Calculated properties

1. GeGa2Sb2Te7 (P3m1): LDA density of states N(E) averaged over approximately E_F ± 0.4 eV 0.381 states/eV per atom
2. ScFeCl6, isolated sheet, +1% biaxial strain in its plane: PBEsol mean nearest-neighbour distance 2.392 Å, thickness t measured between outermost atomic centres 2.769 Å, minimum first-shell distance around Fe 2.380 Å, maximum distance from Fe to its first-shell neighbors 2.380 Å
3. silver tantalate (AgTaO3) (Pm-3m): PBEsol conduction-band effective mass 0.32 m_0
4. Zn2SSe (P-4m2), +2.4% biaxial strain in the (110) plane, other dimensions held: GW (G0W0@PBEsol) computed E_g^dir 2.098 eV
5. silver thioarsenite (Ag3AsS3) (R3c): PBEsol a-axis length 10.64 Å, unit-cell parameter c 8.766 Å, density ρ 5.736 g/cm³, mean nearest-neighbour distance 2.353 Å [measured: a = 10.816, c = 8.695 Å (proustite, 299 K, X-ray diffraction), density 5.6 g/cm³ (proustite, 293 K)]
6. Li2RhInO4 (P-3m1): r2SCAN cell volume per atom 12.7 Å³ per atom
7. Cu2In2S3Se (C2): HSE06 computed E_g^dir 0.723 eV [measured: CuInS1.5Se0.5 (alloy, I-42d): band gap 1.3 eV (film, spray pyrolysis)]
8. rhenium trioxide (ReO3) (P6322), +1.5% biaxial strain in the (0001) plane: PBE wavenumber of the lowest-lying optical phonon at the Brillouin zone centre (negative if imaginary) 209.4 cm⁻¹
9. YLuO3 (R3c), -1.5% uniaxial strain along [11-20]: PET-MAD-S 1.6+D3(BJ) (machine-learned potential) elastic strain energy 1.742 meV atom⁻¹, σ_uniaxial (tensile > 0) -2.640 GPa
10. MgSiO3 (C2/m): MACE-MPA-0 (machine-learned potential) bulk modulus 124 GPa [measured: MgSiO3 (perovskite, Pnma): bulk modulus 253 GPa (298 K, adiabatic)]
11. HfZrCl8 (P2): r2SCAN+D3(BJ) (remark: doubtful) conduction-band effective mass 6.07 m_0
12. Sn8S3Se5 (C2/m): PET-MAD-S 1.6 (machine-learned potential) (remark: without LO-TO splitting) maximum zone-center phonon frequency (no LO-TO splitting) 167 cm⁻¹
13. chromium nitride (CrN) (I4/mmm): PBE cell volume per atom 8.9 Å³ per atom [measured: CrN (Fm-3m): volume 8.92 Å³/atom (diffraction)]
14. IrPdNi2Si4 (Pm): PBEsol cell volume per atom 13.2 Å³ per atom
15. triiron silicide (Fe3Si) (P63/mmc): PBEsol ΔH_f -0.30 eV per atom [measured: Fe3Si (Fm-3m): formation enthalpy -80.39 kJ/mol (298 K, calorimetry by Körber and Oelsen)]
16. Al5PAs4 (I-4), -4.5% biaxial strain in the (001) plane, other dimensions held: PBEsol elastic strain energy 53.01 meV atom⁻¹, ⟨σ_∥⟩ (tension positive) -9.174 GPa